## Au3CdSn [P3m1]
DFT-LDA results
calculated bandgap: 0.00 eV

## Tl2CrMnCl6 [P4/mmm], -2% [100] uniaxial strain
DFT (PBE) results
calculated bandgap: 0.00 eV

## monoclinic HfO2 [P21/c], sheared by +3.6% between the [001] and [010] axes
optB88-vdW results
calculated bandgap: 4.09 eV
experiment: unstrained HfO2 (monoclinic, P21/c): band gap 5.7 eV

## WMoSeTe3 [P3m1]
DFT (PBEsol) results
calculated bandgap: 0.59 eV

## SnHfSiO6 [P2], biaxially strained by +2% in the (001) plane
GLLB-SC results
calculated bandgap: 6.39 eV

## FeSb2 [I4/mcm], +1% [001] uniaxial strain
DFT (PBE) results
calculated bandgap: 0.00 eV
experiment: unstrained FeSb2 (marcasite, orthorhombic Pnnm): band gap 0.03 eV (single crystal, four-probe resistivity)

## CSi3 [Pm]
DFT (PBEsol) results
calculated bandgap: 0.00 eV

## W3ZrSe8 [P-6m2]
r2SCAN meta-GGA results
calculated bandgap: 0.00 eV